Computed values

orthorhombic PtSi by r2SCAN meta-GGA => mean atomic volume 15 Å^3/atom [lab value: volume = 14.79 Å³/atom (diffraction)]